Simulation summary

When CuNi2Te2S4 (Cm, No. 8) is calculated with rVV10, the mean atomic volume is 19 Å3/atom. When BiAu2Pt2Ba2AsSb2 (Pm, No. 6) is calculated with DFT-r2SCAN, the mean atomic volume is 25 Å3/atom. We ran DFT-PBEsol on Al4Ir3 (R-3m, No. 166) and found that its mean atomic volume is 15 Å3/atom. We ran SevenNet-l3i5 (machine-learned potential) on RhIrY6O14 (C2, No. 5) and found that its mean atomic volume is 13 Å3/atom. When Ir2RuW3 (P4/mmm, No. 123) is calculated with SevenNet-l3i5 (machine-learned potential), the mean atomic volume is 15 Å3/atom. In experiments on MgB4 (Pnma), the volume is 9.04 Å³/atom (diffraction). When magnesium tetraboride (MgB4) (Pnma, No. 62) is calculated with DFT-r2SCAN, the mean atomic volume is 9 Å3/atom. We ran DFT-PBEsol on InHf4C2Sb (P-6m2, No. 187) and found that its mean atomic volume is 17 Å3/atom. We ran PET-OMAD-S (machine-learned potential) on Ca4Pd3Ag (Pmm2) and found that its mean atomic volume is 23 Å3/atom. Experimentally, TlLa (Pm-3m) has a volume of 30.49 Å³/atom (diffraction). When CsCl-type TlLa (Pm-3m, No. 221) is calculated with PET-OMAD-S (machine-learned potential), the mean atomic volume is 30 Å3/atom. When W2RuIr (C2/m) is calculated with PET-OMAD-S (machine-learned potential), the mean atomic volume is 15 Å3/atom. We ran DFT-PBEsol on CdGePAs (I212121, No. 24) and found that its mean atomic volume is 23 Å3/atom. When W2Co4SiGe3 (Amm2, No. 38) is calculated with r2SCAN+rVV10, the mean atomic volume is 13 Å3/atom. When CuPt6Co4Fe (Pmm2, No. 25) is calculated with HISS (remark: doubtful: the cell isn't fully relaxed), the mean atomic volume is 14 Å3/atom. We ran r2SCAN+D3(BJ) on SnMo2WS8 (Pm, No. 6) and found that its mean atomic volume is 19 Å3/atom. When AuCsH3 (I4/mmm, No. 139) is calculated with DFT-r2SCAN, the mean atomic volume is 19 Å3/atom. We ran r2SCAN+rVV10 on BaScIrO6 (P312) and found that its mean atomic volume is 15 Å3/atom. We ran DFT-PBEsol on Ni6Fe5Mn (C2/m, No. 12) and found that its mean atomic volume is 11 Å3/atom. When Al8AuCu3Ca (C2/m, No. 12) is calculated with DFT-PBEsol, the mean atomic volume is 16 Å3/atom. As measured, C (P63/mmc) has a volume of 5.56 Å³/atom (diffraction). We ran DFT (LDA) on lonsdaleite (carbon) (P63/mmc, No. 194) and found that its mean atomic volume is 6 Å3/atom. When Al2CuNiCo (P3m1, No. 156) is calculated with DFT-r2SCAN, the mean atomic volume is 13 Å3/atom. We ran DFT-PBEsol on strontium monouranate (SrUO4) (R-3m, No. 166) and found that its mean atomic volume is 13 Å3/atom. We ran PET-OMat-S (machine-learned potential) on SnCaF6 (Fm-3m, No. 225) and found that its mean atomic volume is 19 Å3/atom. When HfSeTe (Pm, No. 6) is calculated with rVV10, the mean atomic volume is 29 Å3/atom. We ran PET-MAD-S 1.6 (machine-learned potential) on ZnLiFrPo2 (I-4m2, No. 119) and found that its mean atomic volume is 35 Å3/atom. When LaAuAlGa5 (P4mm) is calculated with DFT-PBEsol, the mean atomic volume is 20 Å3/atom. When Zn6Au8Pd (R-3, No. 148) is calculated with SevenNet-0 (machine-learned potential), the mean atomic volume is 18 Å3/atom. Experiment gives Cs2O (R-3m) a volume of 33.10 Å³/atom (diffraction). We ran DFT (LDA) on anti-CdCl2-type dicesium oxide and found that its mean atomic volume is 30 Å3/atom. We ran mBEEF on ZnSiAsP (I212121, No. 24) and found that its mean atomic volume is 20 Å3/atom. When SnAg2STe2 (Cmc21, No. 36) is calculated with r2SCAN+D3(BJ), the mean atomic volume is 30 Å3/atom. When Ni4Pt5Co4 (I4/m, No. 87) is calculated with DFT-PBEsol, the mean atomic volume is 12 Å3/atom. We ran DFT-HSE06 on In2Fe3Si3 (P-1, No. 2) and found that its mean atomic volume is 14 Å3/atom. When Pt2PdTi3Ge2Si (Amm2, No. 38) is calculated with PET-OMat-S (machine-learned potential), the mean atomic volume is 16 Å3/atom.